Calculated properties

With hybrid DFT (HSE06), we obtain for trigonal InSc$_2$N$_3$ in P$\bar{3}$m1, #164 (fixed Sc$_2$GaN$_3$ cell) a calculated min. direct gap of 3.399 eV. With DFT-PBE, we obtain for orthorhombic HgCdPCl in Pmm2, #25 (+1.2% equibiaxial strain in (010)) a length of lattice vector a of 4.490 angstrom, a lattice constant b of 4.575 angstrom, a unit-cell parameter c of 5.869 angstrom, a ρ of 5.226 g/cm3, a mean distance to the closest neighbouring atom of 2.542 angstrom and a distance from mercury to the closest atom in its first coordination shell of 2.440 angstrom. When GaTe0.5Se0.5 (alloy, monoclinic, C2/m) is measured, the band gap is 1.8 eV (nanostructure, photoluminescence). With DFT (LDA), we obtain for Ga2TeSe in P63mc (-3% biaxial strain in the (0001) plane) a calculated min. direct gap of 0.894 eV. Calculations on monoclinic BiSb$_3$Te$_6$ in Cm, #8 (-2.4% equibiaxial strain in (100)) with PBE+D3(BJ) yield a volume of 31.3 Å3/atom. Calculations on orthorhombic TiGeO$_4$ in Cmmm, #65 (at 7.5 GPa) with DFT-PBEsol (remark: doubtful) yield a ⟨ε$_∞$⟩ of 5.880. With DFT-PBEsol, we obtain for hexagonal MoC in P6$_3$/mmc, #194 an average DOS within approximately ±0.2 eV of the Fermi level of 0.378 states/eV per atom and a Fermi-surface average of v$_F$ of 3.637 10⁵ m/s. Calculations on monoclinic WTa$_3$Si$_2$ in C2, #5 with LAK yield a volume of 16.0 Å3/atom. With DFT-PBE, we obtain for rock-salt NbN an average DOS within approximately ±0.2 eV of the Fermi level of 0.480 states/eV per atom and a Fermi-surface average of v$_F$ of 8.401 10⁵ m/s. With DFT-PBEsol, we obtain for monoclinic ordered Zr$_{0.25}$Ti$_{0.75}$O$_2$ in Cm, #8 (+3% equibiaxial strain in (010)) a length of lattice vector a of 10.88 angstrom, a lattice constant b of 3.747 angstrom, a unit-cell parameter c of 7.879 angstrom, a ρ of 4.014 g/cm3, a mean distance to the closest neighbouring atom of 1.924 angstrom and a distance from titanium to the closest atom in its first coordination shell of 1.866 angstrom. Measurements on NdNiO3 (perovskite, Pnma) find an ordered moment of 0.8 μB (for Nd, 0.2 K, small-moment Nd site). With DFT-PBEsol, we obtain for NdNiO3 in Pm-3m (remark: not the ground state) an average DOS within approximately ±0.4 eV of the Fermi level of 1.375 states/eV per atom and a highest spin magnetic moment among all atomic sites of 2.815 Bohr magnetons. With SevenNet-0 (machine-learned potential), we obtain for tetragonal VNbSm$_2$O$_8$ in I$\bar{4}$, #82 (remark: without LO-TO splitting) a highest Γ-point phonon frequency of 785 1/cm. Calculations on NaH in Fm-3m (+2.4% uniaxial strain along [001], other dimensions held) with DFT-PBEsol (remark: doubtful) yield a hole conductivity effective mass (directional harmonic mean) of 1.402 m₀. Measurements on NbTe2 (C2/m) find a band gap of 0 eV (a metal, no gap). Calculations on cubic NbTe$_2$ in Pa$\bar{3}$, #205 with AM05 yield a calculated energy gap of 0.00 eV. Experiment gives CuAl (C2/m) a volume of 14.03 Å³/atom (diffraction). Calculations on cubic CuAl in Pm$\bar{3}$m, #221 with DFT-PBE yield a volume of 13.4 Å3/atom. With DFT-PBE, we obtain for orthorhombic Zn$_2$NiMnTe$_4$ in Pmm2, #25 (biaxially strained by +2% in the (001) plane, cell otherwise fixed) (remark: doubtful) a mean distance to the closest neighbouring atom of 2.634 angstrom, a distance from zinc to the closest atom in its first coordination shell of 2.697 angstrom and a distance from zinc to the furthest atom in its first coordination sphere of 2.716 angstrom. With PET-OMat-S (machine-learned potential), we obtain for sarcopside-type Ni3P2O8 in P21/c (+3% uniaxial strain along [010], other dimensions held) an E$_{strained}$ − E$_{unstrained}$ of 6.303 meV atom⁻¹ and a σ$_{uniaxial}$ (tensile > 0) of 6.003 GPa. With PET-MAD-S 1.6 (machine-learned potential), we obtain for cubic PtZrGe in P$\bar{4}$3m, #215 a bulk elastic modulus of 105 GPa. Calculations on monoclinic InScY$_2$N$_4$ in C2/m, #12 (+2.4% axial strain in the [001] direction) with DFT (LDA) yield a volume of 12.9 Å3/atom. With rSCAN, we obtain for trigonal PbSiGe$_2$ in P3m1, #156 an average DOS within approximately ±0.2 eV of the Fermi level of 0.091 states/eV per atom. Calculations on monoclinic GeSiN$_2$O in P2$_1$, #4 with DFT (r2SCAN) (remark: doubtful) yield a hole conductivity effective mass (directional harmonic mean) of 1.992 m₀. Calculations on monoclinic VBiSe$_2$Te$_2$ in P2/m, #10 with DFT (LDA) yield a magnetic moment per atom of 0.00 μ_B/atom. With PET-OMat-S (machine-learned potential), we obtain for TiTaO4 in I41md a volume of 11.5 Å3/atom. Calculations on orthorhombic BaTeF$_6$ in Fdd2, #43 (under uniaxial strain of +2% in the [010] direction, other dimensions fixed) with DFT-PBEsol (remark: doubtful) yield a hole conductivity effective mass (directional harmonic mean) of 4.825 m₀. With DFT-PBEsol, we obtain for tetragonal TiHfSr$_2$O$_6$ in I4/m, #87 (+1.2% equibiaxial strain in (001)) a volume of 12.8 Å3/atom.